Calculated properties

We ran hybrid DFT (HSE06) on Ag3Sb in Pmmn and found that its formation energy is -0.02 eV/atom. In experiments on it, the formation enthalpy is 0.841 kJ/mol (extrapolated from 350–500 K, at 298 K, by a solid-state galvanic cell).
When beta1-Ni3Si (+4.5% [110]/[001] shear strain) is calculated with BEEF-vdW, the lowest optical phonon at the zone centre (negative if imaginary) is 179.1 cm⁻¹.
When MoSi3C4 in P3m1 is calculated with hybrid DFT (HSE06), the density of states within about 0.2 eV of the Fermi level is 0.124 states/eV per atom.
When Ag2SiTe4Zn in No. 82 is calculated with DFT (PBEsol), the volume is 28.9 Å³/atom.
We ran PBEsol+DMFT on VPd2Cu in I4/mmm and found that its computed band gap is 0.00 eV.
We ran DFT (LDA) on CaZrCo2 in P4/mmm (on the lattice of CaZrIr2) and found that its density of states within about 0.2 eV of the Fermi level is 0.836 states/eV per atom and its largest spin moment on one atom is 0.000 μB.
We ran HSE06+D3(BJ) on Cl5H2In in No. 1 and found that its computed smallest direct gap is 4.965 eV and its hole mass (harmonic mean over directions) is 1.878 m_e.
When AlMn2Mo in No. 225 is calculated with rVV10, the magnetic moment is 0.26 μB/atom.
We ran r²SCAN+rVV10 on Ga2GeSiTe2 in No. 8 and found that its highest zone-centre vibration of the computed cell is 400.9 cm⁻¹ and its energy of mixing from GaGeTe and GaSiTe in the R-3m structure is 1.567 meV/atom.
When S2Sn in No. 227 (ε_[001] = -2.4%, uniaxial) is calculated with CHGNet 0.3.0 (machine-learned potential) (remark: without LO-TO splitting), the highest zone-center phonon is 295 cm-1. Experiment gives unstrained S2Sn (P-3m1) a highest zone-centre phonon of 339 cm⁻¹ (single crystal, room-temperature far-infrared reflectivity).
We ran hybrid DFT (HSE06) on FeInAl2 in I4/mmm (remark: doubtful) and found that its elastic constant C44 is 15.83 GPa and its Poisson's ratio (Hill average) is 0.355.
When CsNbI6 in R-3m is calculated with r²SCAN+D3(BJ), the lowest optical phonon at the zone centre (negative if imaginary) is -26.65 cm⁻¹.
We ran HSE06+BSE on Ca2MgO3 in No. 71 (under 1.5 GPa pressure) and found that its refractive index at 589 nm with excitons is 1.965.
When NTaW in No. 157 is calculated with MACE-MPA-0 (machine-learned potential), the lowest optical phonon at the zone centre (negative if imaginary) is 20.46 cm⁻¹.
We ran TASK on AlAs3GaIn in No. 25 and found that its computed band gap is 1.63 eV.
When Al2NP in No. 156 is calculated with vdW-DF3-opt1, the computed band gap is 0.00 eV.
We ran PET-OMat-S (machine-learned potential) on Pd2Si3 in No. 194 and found that its shear modulus (Hill average) is 35.01 GPa, its Young's modulus (Hill average) is 96.52 GPa, its elastic constant C11 is 165.3 GPa, its elastic constant C12 is 121.1 GPa, its elastic constant C13 is 100.5 GPa and its elastic constant C33 is 222.2 GPa.
When AuNiYZn in No. 160 is calculated with DFT (PBEsol), the elastic Debye temperature is 246.8 K.
We ran DFT (PBEsol) on As4PdSr3 in No. 71 and found that its volume is 26.4 Å³/atom.
We ran PET-OMAD-S (machine-learned potential) on ordered AlSb0.75As0.25 in No. 166 and found that its formation energy is -0.03 eV/atom.
We ran GAM on CaCu2Se2 in No. 164 (remark: without LO-TO splitting) and found that its highest zone-center phonon is 186 cm-1.
When PtS6TiZr in No. 156 is calculated with HSE06+D3(BJ), the electron effective mass is 0.65 m_e.
When CsNaS in No. 187 is calculated with r²SCAN+D3(BJ), the volume is 31.8 Å³/atom. Experimentally, CsNaS (P4/nmm) has a volume of 30.43 Å³/atom (diffraction).
We ran DFT (PBEsol) on CuPt in No. 166 and found that its density of states within about 0.2 eV of the Fermi level is 0.550 states/eV per atom and its mean Fermi velocity is 6.091 10⁵ m/s.
We ran DFT (PBEsol) on Hg3S5Se3Zn5 in No. 156 (under biaxial strain of -2.4% in the (0001) plane) and found that its lowest optical phonon at the zone centre (negative if imaginary) is 10.27 cm⁻¹.
We ran DFT (PBEsol) on MnFeCoSn in Pmmm (on the lattice of MnCoRuSn) and found that its computed band gap is 0.00 eV.
We ran vdW-DF-cx on MgRh6Si4 in No. 187 and found that its formation energy is -0.79 eV/atom.
We ran DFT (LDA) on Fe4GeSi3Y2 in No. 38 (+2.4% equibiaxial strain in (001), other strain components zero) and found that its density of states within about 0.2 eV of the Fermi level is 0.789 states/eV per atom.
We ran DFT (r2SCAN) on Mo5Nb in No. 65 and found that its density of states within about 0.2 eV of the Fermi level is 0.494 states/eV per atom, its Drude plasma energy (mean over directions) is 7.496 eV and its resistivity times mean free path, ρλ (mean over directions) is 7.696 10⁻¹⁶ Ω m².
When Pb2S3 in No. 12 is calculated with rVV10 (remark: without LO-TO splitting), the highest zone-center phonon is 455 cm-1.
When Bi2CaHfO6 in No. 146 (under biaxial strain of -3.6% in the (0001) plane) is calculated with BEEF-vdW, the energy relative to the unstrained cell is 28.11 meV/atom and the mean in-plane stress, positive in tension is -8.125 GPa.
We ran HISS on Ba2ZnCdSn2 in C2/m and found that its computed band gap is 0.00 eV.